Calculated properties

Cd3SSe2 (I-4m2)
functional: Stillinger-Weber (force field)
remark: without LO-TO splitting
highest Γ-point phonon frequency: 367 1/cm

YAuCuIn (Imm2)
functional: r2SCAN+D3(BJ)-ATM+SOC
volume per atom: 19 A^3/atom

Na2SrGeCl6 (R3), on the lattice of Ag2SrGeCl6
functional: DFT-r2SCAN
calculated direct band gap: 4.475 eV

Cu2In (Cmcm), at 2 GPa
functional: DFT-r2SCAN
lowest optical-branch frequency at the BZ center (negative for an imaginary mode): 90.23 1/cm

Cu4Hg2SiGeS8 (Pm), +1% uniaxial strain along [100], other dimensions held
functional: DFT-HSE06
remark: without LO-TO splitting
highest Γ-point phonon frequency: 511 1/cm

PbGe3 (P-4m2)
functional: LAK
DOS within ~0.2 eV of EF: 0.092 states/eV per atom

NbRuFe4 (F-43m)
functional: TM
DOS within ~0.2 eV of EF: 1.085 states/eV per atom
spin polarization near EF: -22.77 %
largest single-site spin moment (m_max): 1.751 μB

YSc2AlN4 (Cmmm), +3.6% biaxial strain in the (010) plane
functional: DFT-HSE06
calculated energy band gap: 1.3 eV

Al2GeTe (I-42d), +0.75% shear strain between [100] and [001]
functional: B3LYP+SOC
calculated direct band gap: 2.097 eV

La2PSb (P4/mmm)
functional: LDA+U
DOS within ~0.2 eV of EF: 0.123 states/eV per atom

Pb2SnZnSe4 (Pm)
functional: WC
remark: doubtful: it includes the strain energy of another functional's geometry
E_form: -0.4 eV per atom

WRuAg2 (Ama2)
functional: AM05
remark: doubtful: it includes the strain energy of another functional's geometry
E_form: 0.5 eV per atom

SrMgTaPt2 (I-4m2)
functional: DFT-HSE06
remark: without LO-TO splitting
highest Γ-point phonon frequency: 303 1/cm

MgTi2O4 (Fd-3m), +1% biaxial strain in the (110) plane
functional: DFT (LDA)
volume per atom: 11 A^3/atom

LiAgIn2Te4 (I-4), on the lattice of LiAgGa2Te4
functional: DFT-HSE06
calculated direct band gap: 1.932 eV

CdHg2Zn2Se5 (R3m)
functional: PET-OMAD-S (machine-learned potential)
second-order elastic constant C44: 16.04 GPa
ν_VRH: 0.352
longitudinal wave velocity of the polycrystalline aggregate: 3.425 km/s
polycrystalline transverse sound velocity: 1.638 km/s
elastic Debye temperature θD: 185.1 K

K3RbSeTe (R3m)
functional: MACE-MPA-0 (machine-learned potential)
volume per atom: 44 A^3/atom

MgGa2Se4 (I-4), on the lattice of MgAl2Se4
functional: DFT-HSE06
calculated direct band gap: 2.923 eV
experiment: unstrained MgGa2Se4 (defect chalcopyrite-like, tetragonal, I-4): band gap = 2.96 eV (powder, 300 K, UV-Vis-NIR diffuse reflectance)

Ag4SrP2 (R-3m)
functional: DFT-r2SCAN
volume per atom: 20 A^3/atom

IrRhCdPb (F-43m)
functional: DFT-r2SCAN
remark: without LO-TO splitting
highest Γ-point phonon frequency: 158 1/cm

HfCuGa2 (P4/mmm)
functional: DFT-PBEsol
volume per atom: 15 A^3/atom

Ru5Ni (P4/mmm), on the lattice of Fe5Ni
functional: DFT-PBEsol
remark: without LO-TO splitting
highest Γ-point phonon frequency: 337 1/cm

Cs2SeCl4Br2 (I4/mmm), +3% biaxial strain in the (001) plane
functional: DFT-r2SCAN
calculated energy band gap: 2.4 eV

Al4TeSeS2 (R3m), at 2 GPa
functional: GW (G0W0 from r2SCAN)
calculated energy band gap: 1.4 eV

SrAg (R-3m)
functional: vdW-DF-C09
DOS within ~0.2 eV of EF: 0.520 states/eV per atom
mean Fermi velocity ⟨vF⟩: 5.965 10⁵ m/s

GeAs2Te4 (R-3m), -2.4% uniaxial strain along [1-100]
functional: r2SCAN+rVV10
volume per atom: 27 A^3/atom

CaMgTe2 (R-3m)
functional: DFT-r2SCAN
cell parameter a: 4.356 angstrom
lattice parameter c: 21.43 angstrom
D_calc: 4.521 g/cc
average distance from each atom to its closest neighbor: 3.045 angstrom
smallest first-neighbour distance of tellurium: 3.004 angstrom
distance from Te to its farthest first-shell neighbor: 3.170 angstrom

VCr3 (Immm)
functional: WC
E_form: -0.1 eV per atom

ZrVW (P4/nmm)
functional: DFT-PBEsol
lowest optical-branch frequency at the BZ center (negative for an imaginary mode): 51.77 1/cm
ρab (phonon-limited, 300 K): 37.53 μΩ-cm
c-axis resistivity due to electron-phonon scattering at 300 K: 67.93 μΩ-cm
λep: 1.090
mean free path le of conduction electrons at 300 K: 2.229 nm

SrS3 (Aea2)
functional: DFT-HSE06
remark: doubtful: two programs disagree under PBEsol
cell parameter a: 6.997 angstrom

inverse Heusler Fe2NiSi
functional: DFT-HSE06
E_form: -0.3 eV per atom

Ag2In2Te3Se (C2)
functional: DFT-r2SCAN
E_form: -0.4 eV per atom